First-principles data

compound; symmetry; case; theory; result; measured
tetragonal YAu2; I4/mmm; -; revPBE+D3; formation energy from the elements -0.85 eV per atom; formation enthalpy -253.8 kJ/mol (high-temperature direct synthesis calorimetry)
2H-SnS2; P-3m1; -; LDA; "a-axis length 3.632 angstrom; unit cell dimension c 5.699 angstrom"; a = 3.64 Å (hP3)
hexagonal BaFe12O19; P63/mmc; -; r2SCANh; magnetic moment 0.62 μ_B/atom; saturation moment per atom 0.622 μB (hexaferrite)
hexagonal Ba3NiSb2O9; P63mc; -; revPBE+D3; average volume per atom 14.1 Å³ per atom; volume 14.15 Å³/atom (diffraction)
chlorargyrite (AgCl); -; -; HSE06; average volume per atom 22.1 Å³ per atom; volume 21.33 Å³/atom (diffraction)
α-CsCl; -; -; HSEsol; θ_Debye 167 K; Debye temperature 175 K (from measurements near half the Debye temperature)
cubic TmPt2; Fd-3m; -; revTPSS; a-axis length 7.549 angstrom; a = 7.556 Å (diffraction)
monoclinic CsBa2SnS4Cl; P21/c; -; LDA; calculated minimum direct band gap 2.54 eV; -
monoclinic Bi7O5F11; C2; -; MS2; "a-axis length 13.465 angstrom; unit-cell parameter b 5.548 angstrom; unit cell dimension c 9.170 angstrom; β angle 95.72 °"; a = 13.524, b = 5.529, c = 9.189 Å (293 K, powder X-ray diffraction, on the paper's own axes)
Mg3Sb2; P-3m1; on the r2SCAN+rVV10 structure; G₀W₀@r2SCAN, plus r2SCAN's shift by spin-orbit coupling; calculated minimum direct band gap 1.99 eV; -
zinc-blende ZnS; F-43m; on the r2SCAN structure; r2SCAN with independent particles and r2SCAN's gap, at long wavelengths; "n 2.37; birefringence magnitude 0.000"; "refractive index 2.37 (sphalerite, at 589 nm); ZnS (wurtzite, P63mc): size of the birefringence 0.02"
tetragonal Sr2CuO2Br2; I4/mmm; -; HSE06+D3; average volume per atom 18.6 Å³ per atom; volume 19.50 Å³/atom (diffraction)